Calculated properties

Sc6Ga2N [No. 225], -0.5% biaxial strain in the (001) plane; r²SCAN; V/N 18.7 Å^3/atom
Fe6ZnGe [No. 123], +1.6% biaxial strain in the (001) plane; DFT-LDA; magnetization M 1.69 μB per atom
CaCuAsN [P4/nmm]; r²SCAN; resistivity ρ at 300 K 15.8 μΩ-cm
Sb2SeSTe [No. 9]; r²SCAN (remark: without LO-TO splitting); top zone-centre optical mode 317 cm⁻¹
Ga4TeSe5 [No. 1]; GGA-PBEsol; formation energy from the elements -0.50 eV atom⁻¹
FeSi-type ruthenium monosilicide [No. 198], +1.5% uniaxial strain along [001]; DFT-LDA (remark: doubtful: the gap is so narrow that the bands may be crossed or inverted); calculated band gap 0.14 eV [measured: unstrained RuSi (P213): band gap = 0.31 eV (activated resistivity)]
cesium oxide [No. 136]; ωB97X; calculated band gap 5.09 eV [measured: Cs2O (R-3m): band gap = 2.0 eV]
Sr2ZnCd3Ga2Si2 [No. 5]; SG4; calculated band gap 0.00 eV
Ta2CN [No. 38]; r²SCAN; formation energy from the elements -0.85 eV atom⁻¹
GaAlSSe2 [No. 9]; PET-OMat-S (machine-learned potential); formation energy from the elements -0.76 eV atom⁻¹
Ge5Si2C [P3m1], +1.5% uniaxial strain along [11-20]; GFN1-xTB (tight binding); electronic DOS in a window of about ±0.2 eV centered on the Fermi energy 0.184 states/eV per atom; energy relative to the unstrained structure 0.650 meV per atom; uniaxial tensile stress (negative in compression) 0.718 GPa
BeZnO2 [No. 122], +1.5% biaxial strain in the (100) plane; PET-OMAD-S+D3(BJ) (machine-learned potential); energy relative to the unstrained structure 2.579 meV per atom; mean in-plane stress σ_∥ (positive = tensile) 3.056 GPa
W3MoSe8 [No. 187], +2.4% biaxial strain in the (0001) plane, other dimensions held; r2SCAN+rVV10 (remark: without LO-TO splitting); top zone-centre optical mode 346 cm⁻¹
barium aluminate [No. 40], +2% biaxial strain in the (001) plane, other dimensions held; rigid-ion Morse (force field); energy relative to the unstrained structure 7.466 meV per atom; mean in-plane stress σ_∥ (positive = tensile) 3.930 GPa
La2NiTe [No. 166]; PET-OMat-S (machine-learned potential); formation energy from the elements -0.86 eV atom⁻¹
InGa2Al3P6 [No. 115]; HSE; calculated band gap 2.27 eV